DFT results

We ran DFT (PBE) on TiGe2O6 [C2] and found that its unit cell dimension a is 9.662 Å, its b is 5.107 Å, its unit cell dimension c is 5.875 Å, its crystal density is 3.313 g cm⁻³, its mean nearest-neighbour distance is 1.767 Å and its conventional unit cell angle β is 91.53 °.
When trigonal PtSeTe [P3m1, No. 156] is calculated with DFT (PBEsol), the unit cell dimension a is 3.914 Å and the unit cell dimension c is 4.932 Å.
When rhombohedral ScInAl$_{2}$O$_{6}$ [R3, No. 146] is calculated with DFT (PBE), the unit cell dimension a is 5.155 Å and the unit cell dimension c is 13.43 Å.
When triclinic ordered In$_{0.5}$Al$_{0.5}$P$_{0.5}$Sb$_{0.5}$ [P1, No. 1] is calculated with DFT (PBE), the unit cell dimension a is 4.253 Å, the b is 7.484 Å and the unit cell dimension c is 11.33 Å.
We ran DFT (PBEsol) on a Cl atom occupying an O lattice site (ClO) (site 3 of 6) in monoclinic ordered Mg$_{0.5}$Zn$_{0.5}$O [Cm, No. 8] (1-in-18 replacement) and found that its unit cell dimension a is 11.98 Å, its b is 3.303 Å, its unit cell dimension c is 7.743 Å, its avg. dopant–NN distance (4 neighbors) is 2.415 Å and its volume change per atom is 4.233 %.
We ran DFT (r2SCAN) on a Si atom occupying a B lattice site (SiB) in zinc blende boron antimonide (1-in-16 replacement) and found that its unit cell dimension a is 5.304 Å, its avg. dopant–NN distance (4 neighbors) is 2.527 Å and its volume change per atom is 2.741 %.
We ran PBE+D3(BJ) on trigonal SnPtSSe$_{3}$ [P3m1, No. 156] and found that its unit cell dimension a is 7.543 Å and its unit cell dimension c is 10.67 Å.
We ran DFT (PBEsol) on monoclinic Ag$_{3}$Cu$_{3}$Sn$_{2}$ [Pm, No. 6] and found that its unit cell dimension a is 4.840 Å, its b is 4.439 Å, its unit cell dimension c is 6.000 Å and its conventional unit cell angle β is 91.23 °.
When Mn substituting for Fe in tetragonal Fe2B [I4/mcm] (1 in 16) is calculated with DFT (r2SCAN), the unit cell dimension a is 5.102 Å, the unit cell dimension c is 4.240 Å, the avg. dopant–NN distance (15 neighbors) is 2.512 Å and the volume change per atom is 0.559 %.
We ran PBE+D3(BJ) on As substituting for S (site 4 of 4) in MoReS2Se2 [P1] (1 in 8) and found that its unit cell dimension a is 3.184 Å, its b is 5.527 Å, its unit cell dimension c is 12.86 Å, its avg. dopant–NN distance (3 neighbors) is 2.555 Å and its volume change per atom is 0.341 %.
When NbAl3 (I4/mmm) is measured, a = 3.832, c = 8.597 Å (D0_22, polycrystal, about 0.9 at.% Ni dissolved, X-ray diffraction). When NbAl3 (DO22, I4/mmm) is measured, the density is 4.5 g/cm³ (approximate). When D022 niobium trialuminide [I4/mmm, No. 139] is calculated with DFT (PBEsol), the unit cell dimension a is 3.823 Å, the unit cell dimension c is 8.566 Å, the crystal density is 4.611 g cm⁻³, the mean nearest-neighbour distance is 2.703 Å and the average nearest-neighbor distance around Nb (CN = 12) is 2.815 Å.
When Bi substituting for Se (site 6 of 6) in SnGe7Se8 [Cm] (1 in 16) is calculated with r2SCAN+rVV10, the unit cell dimension a is 9.102 Å, the b is 7.724 Å, the unit cell dimension c is 11.05 Å, the avg. dopant–NN distance (3 neighbors) is 2.780 Å and the volume change per atom is 0.802 %.
When a freestanding sheet of SnBiSbTe$_{4}$ is calculated with DFT (PBE), the unit cell dimension a is 4.411 Å, the b is 7.648 Å, the mean nearest-neighbour distance is 3.105 Å, the thickness excluding van der Waals radii is 11.23 Å and the average nearest-neighbor distance around Sn (CN = 6) is 3.179 Å.
We ran DFT (r2SCAN) on a Ti atom occupying an In lattice site (TiIn) (site 3 of 3) in triclinic ordered In$_{0.75}$Ga$_{0.25}$P [P1, No. 1] (1-in-12 replacement) and found that its unit cell dimension a is 4.067 Å, its b is 7.080 Å, its unit cell dimension c is 7.095 Å, its avg. dopant–NN distance (4 neighbors) is 2.439 Å and its volume change per atom is -0.746 %.
Experimentally, BaSe (Fm-3m) has a = 6.595 Å (quoted experimental value) and a density of 5.02 g/cm³ (cubic, 298 K). We ran DFT (PBE) on rock-salt BaSe [Fm-3m] and found that its unit cell dimension a is 6.671 Å, its crystal density is 4.839 g cm⁻³, its mean nearest-neighbour distance is 3.336 Å and its shortest nearest-neighbor distance is 3.336 Å.
As measured, V (Im-3m) has a = 3.028 Å (bcc, calcium-reduced metal) and a density of 5.96 g/cm³ (cubic). We ran DFT (PBEsol) on bcc vanadium and found that its unit cell dimension a is 2.959 Å, its crystal density is 6.528 g cm⁻³, its mean nearest-neighbour distance is 2.563 Å and its average nearest-neighbor distance around V (CN = 8) is 2.563 Å.